DFT results

Sr₃Cu₂Sc₂O₅S₂ (I4/mmm, No. 139) by r2SCAN => formation energy -2.66 eV atom⁻¹
Sr₃Ni₇N₄ (Immm, No. 71) by r2SCAN => formation energy -0.38 eV atom⁻¹
Al4SiC4 (Pnma) by r2SCAN => V/N 11.1 Å³ per atom; vs experiment: Al4SiC4 (P63mc): volume 11.20 Å³/atom (298 K, diffraction)
PtAg₆ (R3̄m, No. 166), (0001)-oriented surface by r2SCAN => vacuum work function 4.01 eV
antifluorite Rb₂S (Fm3̄m, No. 225) by r2SCAN+rVV10 => formation energy -1.23 eV atom⁻¹; vs experiment: formation enthalpy -362 kJ/mol, or -1.25 eV/atom (298 K, thermochemical tables)
cubic perovskite SrCoO₃, (210)-oriented surface by r2SCAN => surface formation energy 0.98 J m-2
WZnAl₂ (P4/nmm, No. 129) by PBEsol => total magnetic moment per atom 0.00 μ_B/atom
Mg₃Hg₁₂RuS₁₆ (Fmm2, No. 42), (311)-oriented surface by r2SCAN+rVV10 (remark: perhaps lowered by a distortion) => surface formation energy 0.44 J m-2
Ba4SnRu3O12 (R-3m) by HSE06 => computed smallest direct band-gap energy Eg,dir 1.58 eV
Na₂SrI₄ (Cmmm, No. 65), (110)-oriented surface by r2SCAN+rVV10 => ionization energy 5.66 eV
half-Heusler FeTiTe by r2SCAN => total magnetic moment per atom 0.00 μ_B/atom
FeSi-type PtAl by LDA => V/N 14.1 Å³ per atom
AuSiP (R3m, No. 160), (112̄0)-oriented surface by r2SCAN+rVV10 => electron affinity at the semilocal level 4.90 eV, IE (semilocal DFT) 5.95 eV
LaInO (P4/nmm, No. 129) by r2SCAN => bulk modulus B0 62 GPa
WAl₃₁Bi₁₆P₁₆ (C2, No. 5) by r2SCAN+rVV10 => V/N 25.4 Å³ per atom
Ti₂NbSi₂ (P4/mbm, No. 127) by PBEsol => bulk modulus B0 170 GPa